First-principles data

CrVO4-type GaPO4 (Cmcm) | SevenNet-l3i5+D3(BJ) (machine-learned potential) | GH: 73.11 GPa | VRH Young's modulus: 179.5 GPa | Poisson's ratio (Voigt–Reuss–Hill average): 0.227 | longitudinal acoustic velocity (polycrystalline average): 6.893 km s⁻¹ | vt (polycrystal): 4.094 km s⁻¹ | Debye temperature from elastic wave velocities: 617.4 K
hexagonal Bi₂SnTi₆ (P-62m) | GGA-PBEsol | GH: 29.82 GPa | VRH Young's modulus: 82.13 GPa | elastic constant C11: 154.4 GPa | elastic constant C12: 116.0 GPa | elastic constant C13: 83.64 GPa | elastic constant C33: 137.0 GPa
triclinic RuNiPt₆Rh₄ (P-1) | PET-OMat-S (machine-learned potential) | GH: 95.51 GPa | VRH Young's modulus: 253.1 GPa | Poisson's ratio (Voigt–Reuss–Hill average): 0.325 | longitudinal acoustic velocity (polycrystalline average): 4.722 km s⁻¹ | vt (polycrystal): 2.403 km s⁻¹ | Debye temperature from elastic wave velocities: 328.2 K
orthorhombic CuIrHf (Cmcm) | SevenNet-0 (machine-learned potential) | GH: 32.63 GPa | VRH Young's modulus: 91.65 GPa | Poisson's ratio (Voigt–Reuss–Hill average): 0.404 | longitudinal acoustic velocity (polycrystalline average): 3.698 km s⁻¹ | vt (polycrystal): 1.482 km s⁻¹ | Debye temperature from elastic wave velocities: 197.6 K
orthorhombic Ni₃Ti (Pmmn) | PET-OMat-S (machine-learned potential) | GH: 73.51 GPa | VRH Young's modulus: 195.3 GPa | ΔE relative to P63/mmc: 43.90 meV atom⁻¹ | Poisson's ratio (Voigt–Reuss–Hill average): 0.328 | longitudinal acoustic velocity (polycrystalline average): 6.030 km s⁻¹ | vt (polycrystal): 3.048 km s⁻¹
monoclinic CdPbTe₂ (C2/m) | SevenNet-0 (machine-learned potential) | GH: 6.85 GPa | VRH Young's modulus: 19.35 GPa | Poisson's ratio (Voigt–Reuss–Hill average): 0.413 | longitudinal acoustic velocity (polycrystalline average): 2.495 km s⁻¹ | vt (polycrystal): 0.959 km s⁻¹ | Debye temperature from elastic wave velocities: 101.9 K
monoclinic VMgS₂ (C2/m) | GGA-PBEsol | GH: 54.03 GPa | VRH Young's modulus: 135.6 GPa | ω_max(Γ) of the simulation cell: 327.8 cm⁻¹ | Poisson's ratio (Voigt–Reuss–Hill average): 0.255 | longitudinal acoustic velocity (polycrystalline average): 6.747 km s⁻¹ | vt (polycrystal): 3.869 km s⁻¹
tiemannite (mercuric selenide) | GGA-PBEsol | GH: 14.46 GPa | VRH Young's modulus: 39.66 GPa | elastic constant C11: 61.56 GPa | elastic constant C12: 46.48 GPa | elastic constant C44: 22.31 GPa | Poisson's ratio (Voigt–Reuss–Hill average): 0.372 [experiment: shear modulus 14.8 GPa (isotropic average of measured elastic constants), C11 62.2 GPa (zinc blende, 292 K, ultrasound), C12 44 GPa (300 K), C44 22 GPa (single crystal, 298 K), Poisson's ratio 0.361 (isotropic average of measured elastic constants)]
cubic Ga₈IrCu₃ (Pm-3m) | PET-OMat-S (machine-learned potential) | GH: 18.01 GPa | VRH Young's modulus: 50.22 GPa | elastic constant C11: 96.85 GPa | elastic constant C12: 69.91 GPa | elastic constant C44: 21.89 GPa | Poisson's ratio (Voigt–Reuss–Hill average): 0.394
Zn2MnWO6 (P21/c) | PET-OMat-S (machine-learned potential) | GH: 65.36 GPa | VRH Young's modulus: 169.8 GPa | ω_max(Γ) of the simulation cell: 756.8 cm⁻¹ | Poisson's ratio (Voigt–Reuss–Hill average): 0.299 | longitudinal acoustic velocity (polycrystalline average): 5.771 km s⁻¹ | vt (polycrystal): 3.091 km s⁻¹
HgZn6S7 (R3m) | PET-MAD-S 1.6 (machine-learned potential) | GH: 29.26 GPa | VRH Young's modulus: 77.23 GPa | elastic constant C11: 115.4 GPa | elastic constant C12: 49.77 GPa | elastic constant C13: 44.59 GPa | elastic constant C33: 135.0 GPa
tetragonal ordered Sn₀.₅Ge₁.₅Pb₃ (I-4m2) | PET-OMAD-S (machine-learned potential) | GH: 12.90 GPa | VRH Young's modulus: 34.58 GPa | elastic constant C11: 55.09 GPa | elastic constant C12: 22.57 GPa | elastic constant C13: 30.34 GPa | elastic constant C33: 47.96 GPa
monoclinic AlPd₆Y₂ (C2/m) | MACE-MPA-0 (machine-learned potential) | GH: 26.57 GPa | VRH Young's modulus: 73.69 GPa | Poisson's ratio (Voigt–Reuss–Hill average): 0.387 | longitudinal acoustic velocity (polycrystalline average): 4.119 km s⁻¹ | vt (polycrystal): 1.768 km s⁻¹ | Debye temperature from elastic wave velocities: 225.7 K
hexagonal FeTiAs (P-62m) | r²SCAN (remark: doubtful: the cells may be in different spin or electronic states, so their differences needn't come from the stated change) | GH: 102.4 GPa | VRH Young's modulus: 262.6 GPa | elastic constant C11: 331.2 GPa | elastic constant C12: 126.3 GPa | elastic constant C13: 141.2 GPa | elastic constant C33: 326.7 GPa
monoclinic Cu₄AgCo₃ (Cm) | PET-OMat-S (machine-learned potential) | GH: 48.15 GPa | VRH Young's modulus: 130.0 GPa | Poisson's ratio (Voigt–Reuss–Hill average): 0.350 | longitudinal acoustic velocity (polycrystalline average): 4.791 km s⁻¹ | vt (polycrystal): 2.302 km s⁻¹ | Debye temperature from elastic wave velocities: 333.7 K
orthorhombic ordered AlP₀.₂₅As₀.₇₅ (Amm2), cell parameters taken from Ga₄PAs₃ | GFN1-xTB (tight binding) | GH: 26.51 GPa | VRH Young's modulus: 65.30 GPa | Poisson's ratio (Voigt–Reuss–Hill average): 0.231 | longitudinal acoustic velocity (polycrystalline average): 4.871 km s⁻¹ | vt (polycrystal): 2.880 km s⁻¹ | Debye temperature from elastic wave velocities: 331.1 K